PBEsol gives a two-dimensional structure of HfPtS2Te2 (ΔL/L0 = +3% along the in-plane direction orthogonal to a shortest lattice vector, other dimensions clamped) an average nearest-neighbour interatomic distance of 2.522 angstrom, a height difference Δz between the highest and lowest atoms of 3.218 angstrom and a maximum first-shell bond length around tellurium of 2.877 angstrom.
rev-vdW-DF2 gives hexagonal WAsBr [P-6m2, #187] (external pressure of 1 GPa) an average DOS within approximately ±0.2 eV of the Fermi level of 0.751 states/eV per atom.
PBEsol gives Ba2ZrSnO6 [P4/mmm] a bulk modulus B of 158 GPa.
LDA gives TaCoW2 [F-43m] (remark: not the ground state) an average DOS within approximately ±0.2 eV of the Fermi level of 1.002 states/eV per atom, a Fermi velocity averaged over the Fermi surface of 2.767 10⁵ m/s, a spin polarisation near the Fermi level of -2.11 % and a highest spin magnetic moment among all atomic sites of 0.963 Bohr magnetons.
As measured, Rb2TeCl6 (Fm-3m) has a volume of 29.77 Å³/atom (diffraction). r2SCAN gives vacancy-ordered double perovskite rubidium hexachlorotellurate an atomic volume of 30.2 A^3/atom.
PBEsol gives monoclinic CoIrNi2Si4 [Pm, #6] an average DOS within approximately ±0.2 eV of the Fermi level of 0.350 states/eV per atom.
PBEsol predicts that trigonal HfCrN2 [P3m1, #156] has a net magnetic moment μ of 0.56 μ_B/atom.
PBEsol predicts that trigonal Cu2GaScO4 [P-3m1, #164] (strained +3.6% in shear between [11-20] and [0001]) has an average nearest-neighbour interatomic distance of 1.884 angstrom, a d_min(O–first shell) of 1.821 angstrom and a maximum first-shell bond length around oxygen of 2.036 angstrom.
MACE-MPA-0 (machine-learned potential) gives NiGeC [F-43m] an atomic volume of 11.6 A^3/atom.
When unstrained NiTe (P63/mmc) is measured, a = 3.941, c = 5.363 Å (room-temperature powder XRD). When unstrained NiTe (imgreite, P63/mmc) is measured, the density is 8.47 g/cm³ (calculated from X-ray cell). PBEsol gives NiAs-type nickel(II) telluride [P6_3/mmc, #194] (+1% biaxial strain parallel to (0001)) an a-axis lattice constant of 4.013 angstrom, a lattice parameter c of 5.127 angstrom, a density of 8.653 g/cm3, an average nearest-neighbour interatomic distance of 2.606 angstrom, a d_min(Ni–first shell) of 2.564 angstrom and a maximum first-shell bond length around nickel of 2.648 angstrom.
PBEsol gives tetragonal BaCuZrO4 [I4mm, #107] (external pressure of 8 GPa) a ΔV/V of -4.846 %.
PBEsol predicts that B2 CuZr (+1% [110] uniaxial strain, lateral dimensions fixed) has an average DOS within approximately ±0.2 eV of the Fermi level of 1.358 states/eV per atom, a Fermi velocity averaged over the Fermi surface of 3.026 10⁵ m/s, a strain energy of 0.831 meV atom⁻¹ and a uniaxial stress σ (positive in tension) of 1.737 GPa.